DFT (r2SCAN) predicts that Rb3TeF (space group Pm-3m, cubic) (+3% (001) biaxial strain, out-of-plane dimension fixed) has a lowest q = 0 optical phonon frequency ν_opt (minus sign if imaginary) of 42.37 cm^-1.

DFT-PBEsol predicts that SnCdMgS3 (space group P3m1, trigonal) (remark: doubtful) has an ε(0) of 46.1.

DFT-PBEsol predicts that K2Li4BiSb (space group Pmm2) (-1.5% uniaxial strain along [001]) has an atomic volume of 27.4 Å^3/atom.

DFT (LDA) gives LiAgZnSiSe4 (space group I-4) an atomic volume of 22.4 Å^3/atom.

GW (G0W0@HSE06) predicts that ordered Zn0.5Cd0.5S0.5Se0.5 (space group Cm, monoclinic) (under an applied pressure of 0.5 GPa) has a computed minimum direct band gap of 2.572 eV. When Zn0.5Cd0.5S0.5Se0.5 (wurtzite, P63mc) is measured, the band gap is 2.45 eV (film, 300 K, optical transmission).

PET-MAD-S 1.6 (machine-learned potential) predicts that In2B5N6P (space group R3m, rhombohedral) has an E_form of -0.15 eV/atom.

hybrid DFT (HSE06) gives Ca3Cu2Zn2P4 (space group P-3m1) (-1.5% uniaxial strain along [0001]) a computed minimum direct band gap of 1.046 eV.

optB88-vdW gives Fe5W3 (space group P4/mmm, tetragonal) an E_form of 0.07 eV/atom.

DFT-PBEsol predicts that HfBaSb2O8 (space group C2/m, monoclinic) (keeping the BaHfAs2O8 lattice) (remark: doubtful: two programs disagree under PBEsol) has a computed E_g of 2.34 eV.

hybrid DFT (HSE06) gives ordered CdS0.75Te0.25 (space group Cm, monoclinic) (-1% uniaxial strain parallel to [100]) a computed minimum direct band gap of 1.326 eV, an energy relative to the unstrained structure of 0.412 meV per atom and an axial stress under uniaxial loading (tensile positive) of -0.475 GPa.

r2SCAN+D3(BJ)-ATM predicts that TaSrP2O8 (space group C2/m, monoclinic) has an atomic volume of 13.4 Å^3/atom.

hybrid DFT (HSE06) predicts that Cr2MoRh6Pt3 (space group C2/m) has a computed E_g of 0.00 eV.

DFT-PBEsol predicts that HfK2H6 (space group P-62m, hexagonal) (+1% biaxial strain parallel to (0001)) has an atomic volume of 12.5 Å^3/atom.

HISS predicts that BP (space group P-6m2, hexagonal) (-2% uniaxial strain parallel to [1-100]) has a computed minimum direct band gap of 1.427 eV. In the lab, BP (F-43m) shows a smallest direct gap of 4.25 eV (film, photo- and electroreflectance).

hybrid DFT (HSE06) gives PtV4 (space group C2/m, monoclinic) a computed E_g of 0.00 eV.

SevenNet-0 (machine-learned potential) gives ordered Hf0.5Ti0.5Mo (space group Fm-3m, cubic) (remark: without LO-TO splitting) a highest Γ-point phonon frequency of 146 cm^-1.